Computed values

EAM (force field) run on hcp ruthenium, +0.75% biaxial strain in the (0001) plane finished: mean atomic volume = 13.8 Å³ per atom [expt.: unstrained Ru (P63/mmc): volume = 13.57 Å³/atom (diffraction)]
LDA run on trigonal GeBi2In2S7 [#164] finished: mean atomic volume = 22.2 Å³ per atom
r2SCAN+SOC run on Pb3SnTi2O9 [Cm], -1% uniaxial strain along [010] finished: mean atomic volume = 13.1 Å³ per atom
PET-OMat-S (machine-learned potential) run on SrCd3F8 [Pm-3m] finished: mean atomic volume = 14.5 Å³ per atom
PBE run on tetragonal SnSi4C5 [#119], -0.75% biaxial strain in the (100) plane finished: mean atomic volume = 11.4 Å³ per atom
PET-MAD-S 1.6 (machine-learned potential) run on stannite copper zinc germanium selenide [#121], at 4 GPa finished: mean atomic volume = 20.7 Å³ per atom [expt.: Cu2ZnGeSe4 (I-42m) at ambient pressure: volume = 21.73 Å³/atom (diffraction)]
PET-OMat-S (machine-learned potential) run on trigonal titanium chromium nitride (TiCrN2) [#164] finished: mean atomic volume = 9.2 Å³ per atom
PW91 run on monoclinic hafnium tantalum niobium nitride (HfTa2NbN4) [#10] finished: mean atomic volume = 11.1 Å³ per atom